First-principles data

Ga5BN6 in No. 146 by r2SCAN → density 5.930 g/cc, mean nearest-neighbor separation 1.790 Å, a-axis lattice constant 5.343 Å, cell length c 15.07 Å, ⟨d_NN⟩ (B site, 4-fold coordination) 1.646 Å
NiCo3 in No. 10, +1.5% uniaxial strain parallel to [001] by EAM (force field) → energy relative to the unstrained structure 1.731 meV atom⁻¹, uniaxial normal stress (compression negative) 3.042 GPa
TaTi in No. 65, +0.5% equibiaxial strain in (010) by r2SCAN → density of states at the Fermi level 1.707 states/eV per atom, mean magnitude of the group velocity on the Fermi surface 3.582 10⁵ m/s, energy relative to the unstrained structure 0.474 meV atom⁻¹, mean in-plane stress σ_∥ (positive = tensile) 0.959 GPa
TiSi2C2Sn in No. 156, pressure: 4 GPa by vdW-DF → DOS near E_F (about ±0.2 eV) 0.406 states/eV per atom, maximum local spin moment 0.173 μB
AlB2-type Al2Th, -1.2% uniaxial strain parallel to [0001] by PBEsol → lowest q = 0 optical phonon frequency ν_opt (minus sign if imaginary) 154.7 cm^-1
chromous iodide in No. 4 by PET-OMat-S+D3(BJ) (machine-learned potential) → average volume per atom 31.8 Å^3/atom [experimental value: CrI2 (Cmc21): volume = 33.43 Å³/atom (diffraction)]
ZrPCl in P-4m2, at 2 GPa by vdW-DF-cx → effective mass of electrons 0.20 m_e
B2NAs in R3m by PBE → DOS near E_F (about ±0.2 eV) 0.048 states/eV per atom
ordered Ga0.4Al0.6P0.4As0.6 in No. 160, +3% [1-100] uniaxial strain, lateral dimensions fixed by MACE-MPA-0+D3(BJ) (machine-learned potential) → energy relative to the unstrained structure 8.732 meV atom⁻¹, uniaxial normal stress (compression negative) 4.218 GPa
ordered Cd0.75Zn0.25Se in No. 156 by PBEsol → hole effective mass (harmonic mean over directions) 0.174 m_e
HfBaSiCl in No. 160 by PET-MAD-S 1.6 (machine-learned potential) → single-crystal elastic constant C11 62.67 GPa, single-crystal elastic constant C12 47.24 GPa, single-crystal elastic constant C13 43.32 GPa, single-crystal elastic constant C33 71.82 GPa, single-crystal elastic constant C44 -6.47 GPa
NiMnP2S6 in No. 5, +2.4% biaxial (001) strain at constant perpendicular cell length by rev-vdW-DF2 → maximum local spin moment 4.123 μB, energy relative to the unstrained structure 9.879 meV atom⁻¹, mean in-plane stress σ_∥ (positive = tensile) 3.452 GPa
In4Sr in No. 139 by PBE (remark: doubtful) → DOS near E_F (about ±0.2 eV) 0.270 states/eV per atom
FeNi3 in No. 166, -2% equibiaxial strain in (0001) by PBE → total magnetic moment per atom 1.04 Bohr magnetons per atom [experimental value: unstrained Fe0.25Ni0.75 (Pm-3m): saturation moment per atom = 1.22 μB (single crystal, 300 K, atomically ordered, volume magnetization)]
ordered HfGa0.75Al0.25 in No. 47 by rSCAN (remark: doubtful: it includes the strain energy of another functional's geometry) → enthalpy of formation -0.43 eV atom⁻¹
CuNi2Ir in No. 123 by PBEsol (remark: doubtful: it includes the strain energy of another functional's geometry) → energy difference ΔE with respect to the Pmmm ordered configuration 74.28 meV atom⁻¹
ordered Mg0.5Hg0.5Se0.5Te0.5 in No. 25 by GW (G₀W₀@PBE) → calculated bandgap 1.05 eV
defect chalcopyrite ZnGa2S4 in I-4, +2% biaxial strain in the (001) plane, other dimensions held by PBEsol → calculated bandgap 2.13 eV
cubic zinc telluride by r2SCAN → average volume per atom 28.2 Å^3/atom [experimental value: volume = 28.22 Å³/atom (diffraction)]
Pd3AuSn2 in P-3m1, -1% uniaxial strain along [1-100] by PET-OMat-S (machine-learned potential) → energy relative to the unstrained structure 0.394 meV atom⁻¹, uniaxial normal stress (compression negative) -0.688 GPa
trilithium phosphide in No. 225 by PW91 → average volume per atom 13.5 Å^3/atom [experimental value: Li3P (P63/mmc): volume = 14.63 Å³/atom (167 K, diffraction)]
GaAlAs2 in P3m1 by GW (G₀W₀@PBE) → calculated bandgap 1.78 eV
Sb2Se2Te, 2D sheet, in-plane strain: +2.25%, biaxial by MACE-MPA-0 (machine-learned potential) → energy relative to the unstrained structure 6.201 meV atom⁻¹, average in-plane stress (tensile positive) 1.404 N/m
ordered Hf0.25Zr0.75O2 in No. 121, -0.8% equibiaxial strain in (110) by PET-OMAD-S (machine-learned potential) → average volume per atom 10.9 Å^3/atom